Simulation summary

With SCAN, we obtain for Re on the Mo site in WMoS2Se2 (No. 156) (1 in 4) (remark: doubtful: it includes the strain energy of another functional's geometry) a ΔE_sub of 2.12 eV.

With B3LYP, we obtain for Sc5Al2InN8 (No. 35) (remark: doubtful: it includes the strain energy of another functional's geometry) an E_mix (ref. Sc5Al3N8 and Sc5In3N8, both Cmm2) of 35.39 meV/atom.

With vdW-DF2, we obtain for B2 NiMn (remark: doubtful) a mean Fermi velocity ⟨vF⟩ of 3.349 10⁵ m/s.

Calculations on the (11-20) facet of MgAl (No. 166) (9.1 Å film) with DFT-PBE (remark: doubtful) yield a DOS within ~0.2 eV of EF of 0.462 states/eV per atom.

With DFT (LDA), we obtain for a neutral Y vacancy in a sheet of YCI (24-atom cell) (remark: doubtful) a workfunction of 5.34 eV.

Calculations on C on the N site (next to 4 Sc and 2 Y) in YSc3AlN5 (No. 8) (1 in 15) with MACE-MPA-0 (machine-learned potential) yield a ΔE_sub of 3.52 eV.

Calculations on Zr substituting for Ti in Hf3TiN4 (Pm-3m) (1 in 4) with LAK yield a DOS within ~0.4 eV of EF of 0.328 states/eV per atom.

With DFT (LDA), we obtain for a neutral P vacancy defect (next to 2 Ga and 2 In) in InGa4P5 (No. 44) (30-atom cell) (remark: doubtful) a total magnetic moment per cell of 0.000 Bohr magnetons and a largest on-site spin moment of 0.000 Bohr magnetons.

Calculations on Ge3SiO8 (C2/m) with DFT-PBEsol yield a lattice parameter along the a axis of 8.719 Å, a lattice parameter b of 5.669 Å, a lattice constant c of 4.375 Å, a mass per unit volume of 5.743 g/cc, an average nearest-neighbor distance of 1.826 Å and a ∠(a, c) of the conventional cell of 90.19 degrees.

With PBEsol+D3(BJ), we obtain for the (110) facet of chalcopyrite MgSiAs2 (No. 122) (10.5 Å film) an ionisation energy of 5.18 eV.

With DFT-PBEsol, we obtain for Co5Pd (R32) a DOS within ~0.4 eV of EF of 0.945 states/eV per atom, a degree of spin polarisation around EF of -60.80 % and a largest on-site spin moment of 1.694 Bohr magnetons.

With DFT-PBEsol, we obtain for the (010) surface of AgCuS (Pnma) (7.9 Å film) an ionisation energy of 5.50 eV.

Calculations on Al3Ni (Pm-3m) with EAM (force field) yield an alloy formation energy referenced to the Fm-3m phases of aluminum and nickel of -260.6 meV/atom.

With PBE0@PBE, we obtain for the (11-20) facet of Ga2PAs (No. 156) (3.9 Å film) an ionisation energy of 6.44 eV.

With DFT-HSE06, we obtain for a sheet of GeBi2Te4 (R-3m) (2 layers) a calculated band gap Eg of 0.99 eV. When bulk GeBi2Te4 (R-3m) is measured, the band gap is 0.18 eV.

With DFT (LDA), we obtain for a neutral native Cd interstitial in Cd2Zn3S5 (No. 8) (30-atom cell, from the pure elements) (remark: doubtful: it includes the strain energy of another functional's geometry) an E_f of 2.64 eV.

With r2SCAN+rVV10, we obtain for Ti on the Zr site (site 2 of 2) in HfZrH4 (No. 74) (1 in 4) a DOS within ~0.4 eV of EF of 0.227 states/eV per atom.

Calculations on tetragonal SnO with PBE+D3(BJ) yield a lattice parameter along the a axis of 3.822 Å, a lattice constant c of 4.740 Å, a mass per unit volume of 6.460 g/cc, an average nearest-neighbor distance of 2.235 Å and an average interlayer spacing of 4.740 Å. Measurements on it find a = 3.8, c = 4.82 Å (B10 or B11 type) and a density of 6.446 g/cm³ (tetragonal).

Calculations on PtNi4 (No. 12) with DFT-PBEsol yield a lattice parameter along the a axis of 8.344 Å, a lattice parameter b of 2.586 Å, a lattice constant c of 6.163 Å, a mass per unit volume of 12.46 g/cc, an average nearest-neighbor distance of 2.455 Å and a ∠(a, c) of the conventional cell of 120.5 degrees.

With DFT-PBEsol, we obtain for a neutral Si vacancy defect (next to 2 Ge and 2 Si) in GeSi2 (No. 12) (under -3% of biaxial strain in the (001) plane ({311} on the underlying cubic axes), 36-atom cell, Ge-rich) an E_f of 2.28 eV.

Calculations on the (010) facet of In2GaAsP2 (No. 9) (12.3 Å film) with DFT-r2SCAN yield an average nearest-neighbor distance of 2.434 Å, a vertical distance between the film's topmost and bottommost nuclei of 10.86 Å and a shortest nearest-neighbor distance of 2.318 Å.

With HSE06@PBE, we obtain for the (11-20) facet of MgGeN2 (No. 156) (9.6 Å film) a calculated smallest valence-to-conduction band gap at the same k-point of 2.068 eV. Measurements on MgGeN2 (Pna21) find a band gap of 4.28 eV (film, optical transmittance).

Calculations on a 2D slab of SnGeSe2 (No. 11) (2 layers) with DFT (LDA) yield an electron band mass of 0.16 m_e.

With DFT-PBE, we obtain for AgBiO2 (No. 26) a polycrystalline transverse sound velocity of 1.203 km/s and a θD from elastic constants of 157.6 K.